- tetragonal Cd1 S3 Zn2 (100) (I-4m2), thickness t = 3.9 Å: HSE06@PBE CBM depth below vacuum 3.33 eV
- rock-salt PbSe (Fm-3m): PBEsol heat of formation -0.54 eV per atom; vs experiment: formation enthalpy -102.9 kJ/mol (298 K)
- As2Se3, I substituting for Se (site 1 of 3) in a sheet, 5.56% I: PBEsol thickness between the outermost atoms 5.603 Å, average distance from the dopant site to its nearest neighbor 2.780 Å, areal strain based on area per atom 4.564 %
- orthorhombic ordered InTe<sub>0.5</sub>S<sub>0.5</sub> (100) (Pmn2<sub>1</sub>), thickness t = 6.3 Å: PW91 computed smallest direct gap 0.245 eV
- herzenbergite (tin monosulfide), two-dimensional (2D) nanosheet, N = 2 layers: LDA VBM depth below vacuum 4.68 eV; vs experiment: SnS (Pnma): ionisation energy 4.71 eV (single crystal, 300 K, XPS)
- monoclinic Hf2 Mo1 O10 W1 (Cm): PBEsol a-axis lattice constant 7.803 Å, cell length b 7.543 Å, cell length c 7.073 Å
- PtAu (P-6m2), (11-20) surface, 5.6 Å film: EAM (force field) γ<sub>surf</sub> 1.57 J/m²
- BiTeCl (P63mc), sheet, 1 layer: r²SCAN+D3(BJ) effective mass of electrons 0.16 mₑ
- ScRuB (P31m), neutral Sc vacancy, 27-atom cell: PBEsol density of states within about 0.4 eV of the Fermi energy 0.617 states/eV per atom
- vacancy-ordered double perovskite cesium tellurium chloride (111), thickness t = 6.0 Å: PBEsol nearest-neighbor distance averaged over all atoms 2.766 Å, z<sub>max</sub> − z<sub>min</sub> of the slab's atomic positions 2.907 Å, min. internuclear distance 2.549 Å
- hexagonal Cd3 Sc1 (0001) (P6<sub>3</sub>/mmc), thickness t = 7.4 Å: PBE γ<sub>surf</sub> 0.78 J/m²
- rhombohedral Pb1 S1 Sn1 Te1 (R3m): PW91 (remark: doubtful: the gap is so narrow that the bands may be inverted) reciprocal of the direction-averaged inverse hole effective mass 0.100 mₑ
- monoclinic ordered Si<sub>0.25</sub>Ge<sub>0.75</sub>O<sub>2</sub> (C2), neutral Ge self-interstitial (Ge<sub>i</sub>), 24 atoms/cell: r2SCAN maximum displacement of a host atom from its unrelaxed position 1.625 Å
- antifluorite magnesium germanide (Fm-3m): r2SCAN a-axis lattice constant 6.355 Å, mass per unit volume 3.138 g/cm3, nearest-neighbor distance averaged over all atoms 2.752 Å, min. internuclear distance 2.752 Å; vs experiment: a = 6.38 Å (antifluorite, 298 K), density 3.08 g/cm³ (antifluorite)
- monoclinic ordered Sc<sub>0.75</sub>Al<sub>0.25</sub>N (C2/m): PBE heat of formation -1.64 eV per atom
- rhombohedral BiI3 (R-3), sheet, 4 layers: PBEsol+D3(BJ) CBM depth below vacuum 3.81 eV
- W3Mo2 (Fmmm), (010) surface, 6.7 Å film: SevenNet-l3i5 (machine-learned potential) γ<sub>surf</sub> 2.83 J/m²
- BiSb3Te6, P substituting for Te (site 3 of 6) in a sheet, 1 in 18: PBEsol substitution energy 0.86 eV
- In2GaAs2Sb (Imm2), (010) surface, 13.1 Å film: PBE γ<sub>surf</sub> 0.47 J/m²
- rhombohedral In1 Na1 Se2 (R-3m): PBEsol V/N 23.8 Å³ per atom; vs experiment: volume 23.79 Å³/atom (diffraction)
- cubic ordered Hf<sub>0.25</sub>Zr<sub>0.75</sub>N (Pm-3m), O at the N position (ON) (next to 6 Zr), site fraction 1/16: PBEsol substitution energy -1.41 eV
- CsGaS<sub>2</sub>-mC16 (001), thickness t = 5.5 Å: r2SCAN CBM depth below vacuum 1.64 eV
- orthorhombic lead chloride: PW91 computed largest gap near E<sub>F</sub> 3.865 eV, computed energy separation between the highest filled and lowest empty states 3.865 eV; vs experiment: band gap 4.88 eV (orthorhombic, 298 K)
- trigonal As1 B6 N3 P2 (P31m): TPSS (remark: doubtful: it includes the strain energy of another functional's geometry) heat of formation -0.09 eV per atom